{"compound": "Cs2SnSe3", "space_group": "Cmcm", "method": "hybrid DFT (HSE06)", "mean atomic volume [Å³ per atom]": 39.0, "lab value": "Cs2SnSe3 (C2/m): volume = 41.20 Å³/atom (diffraction)"}
{"compound": "LiCu3TiS4", "space_group": "P-43m", "method": "rev-vdW-DF2", "mean atomic volume [Å³ per atom]": 18.4}
{"compound": "trigonal HfNbN₂", "space_group": "P-3m1", "system": "superlattice with 2/2 periodicity", "method": "DFT (r2SCAN)", "mean atomic volume [Å³ per atom]": 11.1}
{"compound": "Sr2CN2Cl2", "space_group": "C2/m", "method": "N12", "mean atomic volume [Å³ per atom]": 20.8, "lab value": "volume = 20.98 Å³/atom (diffraction)"}
{"compound": "tetragonal Sr₂Ca₂SbBiO", "space_group": "I4mm", "system": "+1% strain applied along the [001] axis", "method": "MACE-MPA-0 (machine-learned potential)", "mean atomic volume [Å³ per atom]": 29.1}
{"compound": "delta-AuSn", "space_group": "P6₃/mmc", "system": "+1% strain applied along the [0001] axis", "method": "MS2", "mean atomic volume [Å³ per atom]": 22.4, "lab value": "unstrained AuSn (P63/mmc): volume = 22.35 Å³/atom (diffraction)"}
{"compound": "NaLaSe2", "space_group": "R-3m", "method": "DFT (PBEsol)", "mean atomic volume [Å³ per atom]": 27.7}
{"compound": "trigonal Sc₂AuGa₃", "space_group": "P3m1", "method": "hybrid DFT (HSE06)", "mean atomic volume [Å³ per atom]": 18.4}
{"compound": "cubic Mg₃ZnTe₄", "space_group": "P-43m", "method": "DFT (r2SCAN)", "mean atomic volume [Å³ per atom]": 32.5}
{"compound": "trigonal Sn₂S₂SeTe", "space_group": "P3m1", "system": "-1% strain applied along the [1-100] axis", "method": "rVV10", "mean atomic volume [Å³ per atom]": 26.6}
{"compound": "monoclinic RuPt₂", "space_group": "C2/m", "method": "BEEF-vdW", "mean atomic volume [Å³ per atom]": 15.2}
{"compound": "rhombohedral Pb₄Se₃Te", "space_group": "R3m", "method": "DFT (PBEsol)", "mean atomic volume [Å³ per atom]": 38.1}
{"compound": "rhombohedral IrSeF", "space_group": "R3m", "method": "r2SCAN+rVV10", "mean atomic volume [Å³ per atom]": 17.1}
{"compound": "Zr2PtPd", "space_group": "Cmmm", "method": "DFT (r2SCAN)", "mean atomic volume [Å³ per atom]": 18.4}
{"compound": "trigonal InB₅P₃Sb₃", "space_group": "P3m1", "method": "DFT (r2SCAN)", "mean atomic volume [Å³ per atom]": 17.2}
{"compound": "MgTaPt2", "space_group": "Pmm2", "method": "r2SCAN-L", "mean atomic volume [Å³ per atom]": 16.3}
{"compound": "trigonal MgCd₂Zn₃Se₆", "space_group": "P3m1", "method": "DFT (PBEsol)", "mean atomic volume [Å³ per atom]": 24.8}
{"compound": "monoclinic MgCuF₄", "space_group": "P2₁/c", "method": "PBE0", "mean atomic volume [Å³ per atom]": 11.3}
{"compound": "orthorhombic strontium thioaluminate", "space_group": "Cccm", "method": "r2SCAN+D3(BJ)-ATM", "mean atomic volume [Å³ per atom]": 23.3}
{"compound": "rhombohedral V₂GaC", "space_group": "R3m", "method": "hybrid DFT (HSE06)", "mean atomic volume [Å³ per atom]": 11.5}
{"compound": "hexagonal MgNi₂In", "space_group": "P6₃/mmc", "method": "DFT (PBEsol)", "mean atomic volume [Å³ per atom]": 14.9}
{"compound": "Ti4SnN2O", "space_group": "P-6m2", "method": "OFR2", "mean atomic volume [Å³ per atom]": 11.9}
{"compound": "cubic LiZrPtTl", "space_group": "F-43m", "method": "DFT (PBEsol)", "mean atomic volume [Å³ per atom]": 17.2}
{"compound": "orthorhombic YNaSTe", "space_group": "Cmmm", "method": "DFT (r2SCAN)", "mean atomic volume [Å³ per atom]": 26.5}